HSE06@PBE gives rutile magnesium difluoride (-2.4% isotropic strain within the (001) plane) a calculated smallest valence-to-conduction band gap at the same k-point of 9.504 eV. Experiment gives unstrained MgF2 (P42/mnm) a band gap of 12.4 eV (reflectance).
GGA-PBEsol predicts that BaCaMg2O4 (P4/mmm, No. 123) has a calculated smallest valence-to-conduction band gap at the same k-point of 0.562 eV.
PBE+SOC gives LaAlInN3 (P3m1, No. 156) a calculated smallest valence-to-conduction band gap at the same k-point of 0.697 eV.
HSE03 gives MgO (magnesium monoxide) a calculated smallest valence-to-conduction band gap at the same k-point of 5.887 eV. Measurements on MgO (Fm-3m) find a band gap of 7.8 eV (rock-salt, approximate).